DFT results

| formula | symmetry | case | theory | remark | result | measured |
|---|---|---|---|---|---|---|
| tetragonal Ga2SiSe | I-42d | - | PBEsol+D3 | - | mean atomic volume 23.0 Å^3/atom | - |
| orthorhombic LiSbS2 | Pnma | - | r2SCAN+D3(BJ) | - | electron effective mass m* 0.42 m_0 | - |
| monoclinic ordered Mg0.25Cd0.5Hg0.25S | Pm | uniaxially strained by -1.2% along [001] | DFT-PBEsol | - | computed E_g 1.06 eV | - |
| AuPd2Zn | I4/mmm | - | hybrid DFT (HSE06) | - | computed E_g 0.00 eV | - |
| trigonal cadmium monoxide | P3m1 | - | DFT (r2SCAN) | - | mean atomic volume 16.3 Å^3/atom | CdO (Fm-3m): volume 12.95 Å³/atom (diffraction) |
| hexagonal Ti6SeO5 | P-62m | (10-10) biaxial strain, ε = +1% | CHGNet 0.3.0 (machine-learned potential) | - | softest optical mode frequency at q = 0 (negative if unstable) 106.9 cm-1 | - |
| NiMoO3 | R-3 | -2% biaxial strain in the (0001) plane | DFT (r2SCAN) | - | computed E_g 0.00 eV | - |
| tetragonal La2Mg3Sr | P4/mmm | - | PBEsol+SOC | - | near-Fermi-level density of states (DOS, window half-width ≈ 0.2 eV) 0.966 states/eV per atom | - |
| cubic AgRh | Pm-3m | - | rVV10 | - | mean atomic volume 16.5 Å^3/atom | - |
| tetragonal AlIn6As7 | I-4m2 | - | DFT-PBEsol | - | softest optical mode frequency at q = 0 (negative if unstable) 34.86 cm-1; mean phonon thermal conductivity κ_ph at a temperature of 300 K 13.92 W m-1 K-1; κ_L (⊥ c, 300 K) 16.00 W m-1 K-1; lattice thermal conductivity (κ_xx + κ_yy + κ_zz)/3 at 300 K with one isotope per element 13.94 W m-1 K-1 | - |
| Rb2InBr5 | P4/mmm | - | SOGGA11 | - | mean atomic volume 48.8 Å^3/atom | - |
| orthorhombic Al7Ir | Pmmm | - | DFT-PBEsol | without LO-TO splitting | highest Γ-point phonon frequency 408 cm-1 | - |
| zinc-blende gallium(III) antimonide | F-43m | - | B1WC | - | mean atomic volume 28.0 Å^3/atom | - |
| α-tungsten(VI) chloride | - | - | GLLB-SC | - | computed E_g 3.09 eV | - |
| tetragonal AuPtW | P4/nmm | - | MACE-MPA-0 (machine-learned potential) | - | ΔH_f -0.11 eV atom⁻¹ | - |
| monoclinic MoRe2S5Te | Cm | - | r2SCAN+D3(BJ) | doubtful: the cell and its end members may not have kept one structure | E_mix (ref. Mo3S5Te and Re3S5Te, both Cm) 2.715 meV/atom | - |
| rhombohedral HgCaI2 | R-3m | (11-20) biaxial strain, ε = +4.5% | hybrid DFT (HSE06) | - | computed lowest direct bandgap 4.243 eV | - |
| rhombohedral InScSe2 | R3m | - | DFT-PBEsol | - | bulk modulus K 46 GPa | - |
| monoclinic ordered SnPbSTe0.5Se0.5 | Pm | - | hybrid DFT (HSE06) | - | computed E_g 1.00 eV | - |
| WCo2B4 | Immm | - | hybrid DFT (HSE06) | without LO-TO splitting | highest Γ-point phonon frequency 845 cm-1 | - |
| tetragonal AlInZnS4 | I-4 | (100) biaxial strain, ε = -3% | DFT (r2SCAN) | - | mean atomic volume 22.0 Å^3/atom | - |
| KNO3 | R32 | - | DFT (r2SCAN) | - | softest optical mode frequency at q = 0 (negative if unstable) -65.79 cm-1 | - |
| orthorhombic SnSr3O4 | Amm2 | - | SevenNet-0 (machine-learned potential) | - | softest optical mode frequency at q = 0 (negative if unstable) -239.6 cm-1 | - |
| cubic nickel disilicide | Fm-3m | (110) biaxial strain, ε = -2.25% | HISS | - | computed E_g 0.00 eV | - |